Calculated properties

Crystal, Space group, System, Theory, Remark, Result, experiment
rhombohedral HgPbSeTe, "R3m, no. 160", -, PBEsol, -, lowest q = 0 optical phonon frequency ν_opt (minus sign if imaginary) 53.06 cm-1, -
tetragonal vanadium dioxide, "I4/m, no. 87", 10 GPa, PBE, -, cell volume per atom 11.1 Å^3/atom, VO2 (P21/c) at ambient pressure: volume = 9.79 Å³/atom (diffraction)
trigonal CuS2V, "P-3m1, no. 164", -, PBEsol, not the ground state; doubtful: it includes the strain energy of another functional's geometry, formation energy from the elements -0.61 eV atom⁻¹, -
tetragonal O5Rb2Sn2, "P4/mmm, no. 123", uniaxial [100] strain of -1.2%, PBEsol, -, density of states within about 0.2 eV of the Fermi energy 0.120 states/eV per atom; total energy per atom referenced to zero strain -0.018 meV/atom; uniaxial stress (tension positive) 0.005 GPa, -
Sn3S4Se2, P-3m1, +0.75% biaxial strain in the (0001) plane, LDA, -, electron effective mass 0.32 mₑ, -
tetragonal BaO9Pb3Sr2, "P4/mmm, no. 123", -, PBEsol, doubtful, density of states within about 0.4 eV of the Fermi energy 0.094 states/eV per atom, -
trigonal CGeSi2, "P3m1, no. 156", under biaxial strain of -3% in the (0001) plane, PET-OMAD-S (machine-learned potential), -, cell volume per atom 14.6 Å^3/atom, -
anatase titanium dioxide, "I41/amd, no. 141", under biaxial strain of +0.5% in the (110) plane, Buckingham (force field), -, total energy per atom referenced to zero strain 0.354 meV/atom; direction-averaged in-plane stress σ_ip (positive for tension) 1.002 GPa, -